{"compound": "Mn8N", "space_group": "Fm-3m", "method": "DFT (PBEsol)", "remark": "doubtful", "cell volume per atom [Å³/atom]": 10.1}
{"compound": "OZn", "space_group": "P3m1", "method": "DFT (PBEsol)", "cell volume per atom [Å³/atom]": 11.8, "measured": "OZn (P63mc): volume = 11.90 Å³/atom (298 K, diffraction)"}
{"compound": "AgCaH6Rh", "space_group": "F-43m", "method": "HSE06 hybrid DFT", "theoretical direct band gap [eV]": 4.642}
{"compound": "HgAg2SiS4", "space_group": "I-42m", "method": "MS2", "theoretical direct band gap [eV]": 0.909}
{"compound": "ordered KRbSe0.5Te0.5", "space_group": "R3m", "method": "DFT (PBEsol)", "K0 [GPa]": 15}
{"compound": "K2CdSiS4", "space_group": "I-42m", "method": "DFT (PBEsol)", "cell volume per atom [Å³/atom]": 23.4}
{"compound": "IrMo2Ni", "space_group": "P4/mmm", "method": "PET-OMAD-S (machine-learned potential)", "remark": "without LO-TO splitting", "highest Γ-point phonon frequency [cm-1]": 208}
{"compound": "NaIrTe2", "space_group": "P-3m1", "method": "r2SCAN meta-GGA", "density ρ [g/cc]": 7.754, "mean nearest-neighbor separation [Å]": 2.824, "cell length a [Å]": 4.084, "c-axis length [Å]": 6.975, "mean distance d_avg of the 14 nearest atoms from the Na site [Å]": 3.626}
{"compound": "CdS2Sn", "space_group": "R-3m", "method": "vdW-DF-C09", "E_f [eV atom⁻¹]": -0.71}
{"compound": "InSnTe", "space_group": "R-3m", "method": "r2SCAN meta-GGA", "remark": "doubtful: it includes the strain energy of another functional's geometry", "E_f [eV atom⁻¹]": -0.30}
{"compound": "NiCdGa", "space_group": "Amm2", "method": "r2SCAN meta-GGA", "remark": "without LO-TO splitting", "highest Γ-point phonon frequency [cm-1]": 276}
{"compound": "ordered In0.6Al0.4As", "space_group": "R3m", "method": "r2SCAN meta-GGA", "density ρ [g/cc]": 4.906, "mean nearest-neighbor separation [Å]": 2.538, "cell length a [Å]": 4.194, "c-axis length [Å]": 51.52, "mean distance d_avg of the 4 nearest atoms from the As site [Å]": 2.572}